DFT (PBEsol) predicts that NiPt2Hf (space group I4/mmm) has a resistivity from phonons at 300 K (in the basal plane) of 14.48 μΩ cm, a resistivity from phonons at 300 K (along c) of 11.97 μΩ cm, an electron-phonon coupling constant λ of 0.178 and an electrons' mean free path at 300 K of 12.15 nm.
r2SCAN meta-GGA predicts that Pd2SrSb (space group R-3m) has a resistivity from phonons at 300 K (in the basal plane) of 15.57 μΩ cm, a resistivity from phonons at 300 K (along c) of 238.7 μΩ cm, an electron-phonon coupling constant λ of 0.392 and an electrons' mean free path at 300 K of 7.375 nm.
DFT (PBEsol) predicts that Ru2CaGeAs (space group I4mm) (constrained to the SrRu2GeAs lattice) has a resistivity from phonons at 300 K (in the basal plane) of 33.44 μΩ cm, a resistivity from phonons at 300 K (along c) of 23.34 μΩ cm, an electron-phonon coupling constant λ of 0.331 and an electrons' mean free path at 300 K of 5.868 nm.
DFT (PBEsol) gives TiHf2CN2 (space group I4/mmm) (constrained to the Hf2ZrCN2 lattice) a resistivity from phonons at 300 K (in the basal plane) of 15.42 μΩ cm, a resistivity from phonons at 300 K (along c) of 37.86 μΩ cm, an electron-phonon coupling constant λ of 0.516 and an electrons' mean free path at 300 K of 5.681 nm.
Measurements on Ta0.5V0.5 (alloy, Im-3m) find an electron–phonon coupling constant of 0.558 (by McMillan's formula, McMillan formula). DFT (PBEsol) predicts that VTa (space group P4/nmm) (superlattice, 4/4 stacking) has a resistivity from phonons at 300 K (in the basal plane) of 22.03 μΩ cm, a resistivity from phonons at 300 K (along c) of 36.21 μΩ cm, an electron-phonon coupling constant λ of 1.068 and an electrons' mean free path at 300 K of 2.354 nm.
DFT (PBEsol) gives CaLuZn (space group I4mm) (on the lattice of CaLaZn) a resistivity from phonons at 300 K (in the basal plane) of 42.83 μΩ cm, a resistivity from phonons at 300 K (along c) of 37.24 μΩ cm, an electron-phonon coupling constant λ of 0.329 and an electrons' mean free path at 300 K of 4.648 nm.
r2SCAN meta-GGA gives γ-CuTi-type TiAg a resistivity from phonons at 300 K (in the basal plane) of 9.490 μΩ cm, a resistivity from phonons at 300 K (along c) of 15.70 μΩ cm, an electron-phonon coupling constant λ of 0.181 and an electrons' mean free path at 300 K of 17.70 nm.
r2SCAN meta-GGA gives AlYGe (space group P-6m2) a resistivity from phonons at 300 K (in the basal plane) of 38.06 μΩ cm, a resistivity from phonons at 300 K (along c) of 42.74 μΩ cm, an electron-phonon coupling constant λ of 0.184 and an electrons' mean free path at 300 K of 14.58 nm.
r2SCAN meta-GGA gives Cu3RhMg4 (space group P4/mmm) a resistivity from phonons at 300 K (in the basal plane) of 7.698 μΩ cm, a resistivity from phonons at 300 K (along c) of 9.008 μΩ cm, an electron-phonon coupling constant λ of 0.298 and an electrons' mean free path at 300 K of 12.61 nm.
DFT (PBEsol) gives Ta2HfMoP4 (space group P3m1) (on the lattice of Ta2NbMoP4) (remark: doubtful) a resistivity from phonons at 300 K (in the basal plane) of 37.04 μΩ cm, a resistivity from phonons at 300 K (along c) of 73.37 μΩ cm, an electron-phonon coupling constant λ of 0.181 and an electrons' mean free path at 300 K of 9.087 nm.
r2SCAN meta-GGA gives SnGa2Au2 (space group P-3m1) a resistivity from phonons at 300 K (in the basal plane) of 18.13 μΩ cm, a resistivity from phonons at 300 K (along c) of 21.65 μΩ cm, an electron-phonon coupling constant λ of 1.184 and an electrons' mean free path at 300 K of 4.682 nm.
r2SCAN meta-GGA gives VTa2MoC3 (space group R3m) a resistivity from phonons at 300 K (in the basal plane) of 57.17 μΩ cm, a resistivity from phonons at 300 K (along c) of 100.6 μΩ cm, an electron-phonon coupling constant λ of 0.740 and an electrons' mean free path at 300 K of 2.564 nm.
r2SCAN meta-GGA gives Ni2CuAl (space group P4/mmm) a resistivity from phonons at 300 K (in the basal plane) of 10.76 μΩ cm, a resistivity from phonons at 300 K (along c) of 6.315 μΩ cm, an electron-phonon coupling constant λ of 0.115 and an electrons' mean free path at 300 K of 21.46 nm.
r2SCAN meta-GGA predicts that PdBaAs (space group P-6m2) (remark: doubtful: two programs disagree under PBEsol) has a resistivity from phonons at 300 K (in the basal plane) of 21.94 μΩ cm, a resistivity from phonons at 300 K (along c) of 419.4 μΩ cm and an electron-phonon coupling constant λ of 0.507.
r2SCAN meta-GGA predicts that SnZn2AuLa (space group I4mm) (constrained to the SrAuZn2Sn lattice) has a resistivity from phonons at 300 K (in the basal plane) of 28.04 μΩ cm, a resistivity from phonons at 300 K (along c) of 33.86 μΩ cm, an electron-phonon coupling constant λ of 0.616 and an electrons' mean free path at 300 K of 5.848 nm.
r2SCAN meta-GGA gives Sc2SbTe (space group R3m) a resistivity from phonons at 300 K (in the basal plane) of 43.77 μΩ cm, a resistivity from phonons at 300 K (along c) of 139.7 μΩ cm, an electron-phonon coupling constant λ of 0.352 and an electrons' mean free path at 300 K of 4.019 nm.
DFT (PBEsol) gives PtGe (space group P4/nmm) a resistivity from phonons at 300 K (in the basal plane) of 11.49 μΩ cm, a resistivity from phonons at 300 K (along c) of 10.54 μΩ cm, an electron-phonon coupling constant λ of 0.202 and an electrons' mean free path at 300 K of 20.14 nm.
r2SCAN meta-GGA gives NbTi2C2Si (space group P-6m2) a resistivity from phonons at 300 K (in the basal plane) of 54.45 μΩ cm, a resistivity from phonons at 300 K (along c) of 61.47 μΩ cm, an electron-phonon coupling constant λ of 0.953 and an electrons' mean free path at 300 K of 3.267 nm.
r2SCAN meta-GGA predicts that Zr2Mo3Al (space group R-3m) has a resistivity from phonons at 300 K (in the basal plane) of 22.19 μΩ cm, a resistivity from phonons at 300 K (along c) of 38.32 μΩ cm, an electron-phonon coupling constant λ of 0.547 and an electrons' mean free path at 300 K of 4.019 nm.
r2SCAN meta-GGA gives LaCuIn3 (space group I4mm) a resistivity from phonons at 300 K (in the basal plane) of 17.80 μΩ cm, a resistivity from phonons at 300 K (along c) of 33.98 μΩ cm, an electron-phonon coupling constant λ of 0.354 and an electrons' mean free path at 300 K of 10.59 nm.
r2SCAN meta-GGA gives AlCu2Y (space group R-3m) a resistivity from phonons at 300 K (in the basal plane) of 10.23 μΩ cm, a resistivity from phonons at 300 K (along c) of 26.06 μΩ cm, an electron-phonon coupling constant λ of 0.284 and an electrons' mean free path at 300 K of 11.23 nm.
r2SCAN meta-GGA predicts that Al3PtY3Si2 (space group P-62m) has a resistivity from phonons at 300 K (in the basal plane) of 56.69 μΩ cm, a resistivity from phonons at 300 K (along c) of 77.77 μΩ cm, an electron-phonon coupling constant λ of 0.683 and an electrons' mean free path at 300 K of 4.717 nm.
r2SCAN meta-GGA predicts that NiYSi (space group P4/nmm) has a resistivity from phonons at 300 K (in the basal plane) of 67.45 μΩ cm, a resistivity from phonons at 300 K (along c) of 101.8 μΩ cm, an electron-phonon coupling constant λ of 0.663 and an electrons' mean free path at 300 K of 2.578 nm.
r2SCAN meta-GGA predicts that AuSrBaGe (space group R3m) has a resistivity from phonons at 300 K (in the basal plane) of 59.72 μΩ cm, a resistivity from phonons at 300 K (along c) of 379.4 μΩ cm, an electron-phonon coupling constant λ of 0.380 and an electrons' mean free path at 300 K of 4.451 nm.
DFT (PBEsol) predicts that ReTi2B2 (space group P4/mbm) has a resistivity from phonons at 300 K (in the basal plane) of 16.75 μΩ cm, a resistivity from phonons at 300 K (along c) of 5.322 μΩ cm, an electron-phonon coupling constant λ of 0.179 and an electrons' mean free path at 300 K of 20.88 nm.
DFT (PBEsol) predicts that Al2La2S (space group R-3m) (constrained to the La2Al2Se lattice) has a resistivity from phonons at 300 K (in the basal plane) of 50.28 μΩ cm, a resistivity from phonons at 300 K (along c) of 51.79 μΩ cm, an electron-phonon coupling constant λ of 0.307 and an electrons' mean free path at 300 K of 7.786 nm.
r2SCAN meta-GGA gives CoRu2Ta (space group P4/mmm) a resistivity from phonons at 300 K (in the basal plane) of 13.49 μΩ cm, a resistivity from phonons at 300 K (along c) of 13.91 μΩ cm, an electron-phonon coupling constant λ of 0.540 and an electrons' mean free path at 300 K of 5.535 nm.
r2SCAN meta-GGA gives Ag2ZnPt (space group P-6m2) (constrained to the PtAuAg2 lattice) a resistivity from phonons at 300 K (in the basal plane) of 5.987 μΩ cm, a resistivity from phonons at 300 K (along c) of 11.52 μΩ cm, an electron-phonon coupling constant λ of 0.322 and an electrons' mean free path at 300 K of 14.75 nm.
r2SCAN meta-GGA predicts that In5AlCa (space group P4/mmm) has a resistivity from phonons at 300 K (in the basal plane) of 15.57 μΩ cm, a resistivity from phonons at 300 K (along c) of 16.00 μΩ cm, an electron-phonon coupling constant λ of 0.632 and an electrons' mean free path at 300 K of 8.393 nm.
r2SCAN meta-GGA gives Cu3Ru2 (space group I4/mmm) a resistivity from phonons at 300 K (in the basal plane) of 18.47 μΩ cm, a resistivity from phonons at 300 K (along c) of 80.89 μΩ cm, an electron-phonon coupling constant λ of 1.009 and an electrons' mean free path at 300 K of 3.049 nm.
r2SCAN meta-GGA gives Sc2Ge (space group P4/nmm) (constrained to the Ti2Ge lattice) a resistivity from phonons at 300 K (in the basal plane) of 39.63 μΩ cm, a resistivity from phonons at 300 K (along c) of 57.52 μΩ cm, an electron-phonon coupling constant λ of 0.303 and an electrons' mean free path at 300 K of 5.280 nm.
DFT (PBEsol) predicts that TiCuNi2 (space group I4/mmm) has a resistivity from phonons at 300 K (in the basal plane) of 13.03 μΩ cm, a resistivity from phonons at 300 K (along c) of 7.747 μΩ cm, an electron-phonon coupling constant λ of 0.160 and an electrons' mean free path at 300 K of 11.81 nm.